DFT-r2SCAN run on cubic Pb3 Y1 (Pm3̄m, no. 221) finished: cell volume per atom = 29 Å^3/atom [experiment: volume = 27.89 Å³/atom (diffraction)]
Ziman's formula (on r2SCAN's electron-phonon coupling, with PBEsol's spin-orbit correction) run on HfRhGe (Pnma) finished: d ln ρe-ph/dT at T = 300 K (r2SCAN, SOC-corrected where applicable) = 0.353 % per K
r2SCAN+rVV10 run on Co3Cr4(PO4)6 (P-1) finished: incompressibility = 149 GPa
DFT-r2SCAN run on rhombohedral Al1 Cd1 Sb1 Se1 (R3m, no. 160), (011̄5) slab (remark: may be polar) finished: specific surface energy = 0.7 J m⁻²
DFT-HSE06 run on rhombohedral B2 Hg1 O6 Sn1 (R3̄, no. 148) finished: calculated minimum vertical gap between the valence and conduction bands = 3.82 eV, calculated Eg (with SOC) = 3.48 eV, volumetric mass density = 6.57 g/cm3, energy relative to the most stable decomposition products = 26 meV per atom
r2SCAN+U run on LiMnVO4 (Cmcm), (100) surface finished: specific surface energy = 0.7 J m⁻²
DFT-r2SCAN run on Ti3Tl (I4/mmm) finished: incompressibility = 107 GPa
r2SCAN+rVV10 run on perovskite strontium hafnium sulfide (Pnma, no. 62) finished: calculated band gap Eg = 1.8 eV
r2SCAN, with independent particles run on monoclinic As1 Fe4 Ge3 (Pm, no. 6), gap: HSE06, wavelength: 248, period: 100, width: 30, height: 150 finished: optical constant n of the film at a wavelength of 248 nm = 2.52, thin-film extinction coefficient (k) at λ = 248 nm = 2.79
DFT-r2SCAN run on rhombohedral Cd2 S1 Se1 (R3m, no. 160) finished: incompressibility = 56 GPa
DFT-HSE06 run on orthorhombic Ba1 Cu2 O3 (Cmmm, no. 65), temperature: 300 finished: four-phonon scattering rate normalized to the total rate for heat-carrying phonons at 300 K (BTE at the HSE06 level) = 7.6 %, HSE06 BTE mean free path Λ50 at 50% thermal conductivity accumulation at 300 K = 12.2 nm
r2SCAN+rVV10 run on NdSbTe (P4/nmm) finished: cell volume per atom = 30 Å^3/atom